Task: estimate the evGW0@r²SCAN result for rhombohedral SrZrN2 [R-3m].
Answer: calculated minimum direct band gap 1.403 eV

Q: What does PBEsol give for monoclinic WAlO4 [C2/m] ((001) biaxial strain, ε = -2%) (remark: without LO-TO splitting)?
A: The ω_max(Γ) is 890 cm⁻¹.

Task: estimate the r2SCAN result for orthorhombic Ga5AlN4Sb2 [Pmm2].
Answer: volume per atom 15.5 Å³ per atom

Q: What does HISS give for tetragonal RaAgSF [P4/nmm]?
A: The C13 is 41.87 GPa, the C33 is 70.74 GPa, the C44 is 31.19 GPa, the VRH Poisson's ratio is 0.297, the longitudinal wave speed cL in a polycrystal is 3.516 km s⁻¹ and the polycrystalline transverse sound velocity is 1.888 km s⁻¹.

Task: estimate the BEEF-vdW result for tetragonal LaZn5P [P4/mmm] (at the lattice parameters of LaPd5P).
Answer: density of electronic states g(E) within roughly 0.2 eV on either side of the Fermi level 0.530 states/eV per atom

Task: estimate the PBEsol result for rhombohedral LiRuF6 [R-3].
Answer: volume per atom 13.3 Å³ per atom

Q: What does r2SCAN give for triclinic CdZnSi2SbP3 [P1] (P = 8 GPa) (remark: without LO-TO splitting)?
A: The ω_max(Γ) is 529 cm⁻¹.

Task: estimate the PBEsol result for orthorhombic Na2LiTlI4 [Cmmm] (remark: doubtful: the cell and its end members may not have kept one structure).
Answer: energy of mixing ΔE_mix (reference states: Na3TlI4 and Li3TlI4, both in space group Cmmm) -9.439 meV per atom

Q: What does r2SCAN give for orthorhombic InAl2PAs2 [Immm] (at the lattice parameters of GaAl2PAs2)?
A: The calculated energy gap is 0.00 eV.

Task: estimate the PET-OMat-S (machine-learned potential) result for monoclinic Ti2Rh3Au [P2/m].
Answer: maximum zone-centre phonon frequency ω_max of the modelled cell 271.7 cm⁻¹

Q: What does PBEsol give for orthorhombic Li2SnS3 [Imm2]?
A: The frequency of the lowest Γ-point optical mode (negative values denote imaginary frequencies) is 79.15 cm⁻¹, the mean electronic dielectric constant ε∞ is 4.983, the mean phonon thermal conductivity κph at a temperature of 300 K is 8.313 W m-1 K-1, the average lattice thermal conductivity of the isotopically pure crystal at room temperature is 8.541 W m-1 K-1 and the polarization-averaged long-wavelength refractive index is 2.232.

Q: What does HSE06 give for tetragonal InY2Ag [P4/mmm]?
A: The C13 is 51.94 GPa, the C33 is 99.09 GPa, the C44 is 45.64 GPa, the VRH Poisson's ratio is 0.274, the longitudinal wave speed cL in a polycrystal is 4.118 km s⁻¹ and the polycrystalline transverse sound velocity is 2.299 km s⁻¹.

Task: estimate the vdW-DF-cx result for Hf4AgCu [P4/mmm].
Answer: ΔHf -0.15 eV per atom

Q: What does PBEsol give for monoclinic MnRuP4 [P2/m]?
A: The average distance from the P site to its 4 nearest neighbors is 2.298 angstrom.

Q: What does PBEsol give for Zr2AgCd [P4/mmm]?
A: The K0 is 107 GPa.

Task: estimate the r2SCAN result for tetragonal Rh2ZnSi [P4/mmm] (at the lattice parameters of Rh2ZnAl).
Answer: density of electronic states g(E) within roughly 0.2 eV on either side of the Fermi level 0.328 states/eV per atom, average vF 4.966 10⁵ m/s, unscreened plasma energy averaged over polarisation directions 4.810 eV, ωp (basal plane) 5.095 eV, bare c-axis plasma frequency ωp,c 4.182 eV and ρ × λ (directional average) 15.32 10⁻¹⁶ Ω m²

Task: estimate the HSE06 result for orthorhombic Mg2Zn2S3Te [Amm2] (P = 1 GPa).
Answer: calculated minimum direct band gap 2.022 eV

Task: estimate the LDA result for trigonal AlB2N3 [P3m1] (P = 2.5 GPa).
Answer: volume per atom 7.2 Å³ per atom

Q: What does PBEsol give for tetragonal Ba4Mn4Sn3Ge [I4mm] (remark: not the ground state)?
A: The K0 is 33 GPa.

Q: What does r2SCAN give for cubic Pt6Ag2B [Fm-3m] (remark: doubtful)?
A: The density of electronic states g(E) within roughly 0.2 eV on either side of the Fermi level is 0.817 states/eV per atom.

Task: estimate the PBEsol result for hexagonal TaRhPt [P6_3/mmc].
Answer: ΔHf -0.58 eV per atom

Experimentally, SrPbTi2O6 (alloy, P4mm) has a static permittivity of 813 (298 K, dielectric measurement at 100 Hz).
Q: What does PBEsol give for orthorhombic SrPbTi2O6 [Pmm2] (remark: doubtful: two programs disagree under PBEsol)?
A: The total (electronic + ionic) dielectric constant is 147.2.

Q: What does PET-OMat-S (machine-learned potential) give for WMoSi2 [P21/m]?
A: The frequency of the lowest Γ-point optical mode (negative values denote imaginary frequencies) is 128.8 cm⁻¹.

Q: What does r²SCAN+D3(BJ) give for orthorhombic YSF [Pnma] ((001) biaxial strain, ε = -2%)?
A: The frequency of the lowest Γ-point optical mode (negative values denote imaginary frequencies) is 40.74 cm⁻¹, the mean electronic dielectric constant ε∞ is 4.257 and the polarization-averaged long-wavelength refractive index is 2.063.

Task: estimate the PBEsol result for hexagonal ZrPdIn [P6_3/mmc].
Answer: Debye characteristic temperature from elastic data 289.0 K

Task: estimate the r2SCAN result for monoclinic Cd2HgSTe2 [Cm].
Answer: volume per atom 31.7 Å³ per atom

Task: estimate the PBEsol result for Cd3BeS2Se2 [R3m] (remark: without LO-TO splitting).
Answer: ω_max(Γ) 587 cm⁻¹

Task: estimate the HSE06 result for orthorhombic Hf3Mo [Immm].
Answer: ΔHf 0.01 eV per atom

Task: estimate the r2SCAN result for YScCuAg [P4mm].
Answer: volume per atom 20.2 Å³ per atom

Q: What does r2SCAN give for Ta5Nb3Pt2 [Amm2]?
A: The density of electronic states g(E) within roughly 0.4 eV on either side of the Fermi level is 0.987 states/eV per atom, the maximum zone-centre phonon frequency ω_max of the modelled cell is 223.7 cm⁻¹ and the energy of mixing ΔE_mix (reference states: Ta4Pt and Nb4Pt, both in space group Fmmm) is 1.146 meV per atom.

Q: What does MS-PBEl give for rhombohedral TlAlPAs [R3m]?
A: The volume per atom is 25.5 Å³ per atom.

Task: estimate the PBEsol result for monoclinic Zn2BN2Cl [C2/c].
Answer: total (electronic + ionic) dielectric constant 9.4